DFT results

[HSE06@PBE] B6Sb in R-3m, on the lattice of B6As: calculated band gap = 3.04 eV
[HSE] TiPbAs2O8 in C2/m, ε_biax = +3% in the (010) plane: mean electron mass = 1.28 electron masses
[HSE12] Bi2Cu3KRb2 in R-3m, lattice fixed to that of Rb2KCu3Sb2: calculated smallest direct gap = 1.995 eV, median energy of the optical transitions = 3.699 eV
[r²SCAN] Ni4SiGe in Pmn2_1: volume = 11.1 Å³ per atom
[LDA] Ga2LiSc2 in P4/mbm (remark: doubtful: it includes the strain energy of another functional's geometry): energy of formation = -0.48 eV per atom
[vdW-DF3-opt2] WSnS4 in Cm, on the lattice of WSnSe4: density of states within about 0.2 eV of the Fermi level = 0.420 states/eV per atom
[r²SCAN] Y2La4Si3Se3 in C2/m: energy of formation = -1.52 eV per atom
[AM05] LiRb2AsF6 in Fm-3m: volume = 15.0 Å³ per atom
[HSE] BaSrYNbO6 in I-4 (remark: doubtful: two programs disagree under PBEsol): hole mass (harmonic mean over directions) = 2.832 m_e
[SOGGA] MnTaVGe in F-43m, lattice fixed to that of VCrMnGe: net moment = 0.00 μB per atom
[r2SCAN+D3(BJ)] C10H24P2O4 in C2/m, uniaxial strain ε = +1% along [001]: volume = 9.2 Å³ per atom
[r²SCAN] Ga4In3SbAs6 in Cm, ε_biax = -1% in the (001) plane: energy relative to the unstrained cell = 2.265 meV/atom, mean in-plane stress, positive in tension = -1.355 GPa
[rev-vdW-DF2] Se in R-3, at 1.5 GPa: calculated smallest direct gap = 0.823 eV [lab value: Se (P3221) at ambient pressure: smallest direct gap 1.95 eV (at an unstated temperature)]
[r2SCAN+D3(BJ)] C4F6 in R-3m: density = 1.975 g/cm³, mean distance to the nearest neighbour = 1.312 Å
[GGA-PBEsol] Ir2SrSi2 in I4/mmm: volume = 17.5 Å³ per atom
[GW (G0W0@r2SCAN)] C18H14O2Se2 in P-1, lattice fixed to that of C18H14O2S2: calculated band gap = 2.01 eV
[PBEsol+SOC] AlCo2 in P6_3/mmc, lattice fixed to that of Pd2Al: net moment = 0.85 μB per atom
[r²SCAN] Ta2Hf2C3 in C2/m: density of states within about 0.2 eV of the Fermi level = 0.273 states/eV per atom
[DD-PBE0] NaCs2NF6 in Fm-3m: calculated band gap = 5.96 eV
[HSE] rock-salt GaTe in Fm-3m: density of states within about 0.2 eV of the Fermi level = 0.344 states/eV per atom, mean Fermi velocity = 13.04 10⁵ m/s
[optB88-vdW] Zn2Au2Ca3Sb4 in P-3m1, ε_biax = +2.4% in the (0001) plane: density of states within about 0.4 eV of the Fermi level = 0.101 states/eV per atom
[PBEsol+DMFT] AlCoSc3 in P6_3/mmc, lattice fixed to that of Sc3CoIn: largest lasting moment of a d shell in the paramagnet = 0.052 μB, largest instantaneous moment of a d shell = 1.375 μB, mass enhancement of the quasiparticles = 1.033
[GGA-PBEsol] Sn4PtNiFe2Nb4 in I-4: shear modulus (Hill average) = 74.15 GPa, Young's modulus (Hill average) = 194.2 GPa, elastic constant C11 = 284.2 GPa, elastic constant C12 = 113.1 GPa, elastic constant C13 = 111.0 GPa
[r²SCAN] Ag3K2Br5 in C2/m: volume = 29.2 Å³ per atom
[r²SCAN] TiO2(B), under +4.5% shear between [001] and [010]: energy relative to the unstrained cell = 4.767 meV/atom, shear stress = 2.848 GPa
[r²SCAN] Ti6CoCu in I4/mmm: volume = 15.2 Å³ per atom
[HSE] LaAgAuGa2 in P4/nmm: density of states within about 0.2 eV of the Fermi level = 0.470 states/eV per atom
[PET-OMAD-S (machine-learned potential)] Mg4ScSe5 in I4/mmm: volume = 20.2 Å³ per atom
[SevenNet-l3i5 (machine-learned potential)] Sn4CuPd2Ni in C2/m (remark: without LO-TO splitting): top optical phonon = 215 cm⁻¹
[HSE06+D3] C10H8Br2F2Sb2Pt in P-1, ε_biax = +2% in the (100) plane: volume = 14.4 Å³ per atom
[r²SCAN] AgHF2 in P6_3/mmc: mean electron mass = 0.57 electron masses
[r2SCAN+D3(BJ)] V5Te2 in I4/mmm, on the lattice of Ta5Te2: density of states within about 0.2 eV of the Fermi level = 1.043 states/eV per atom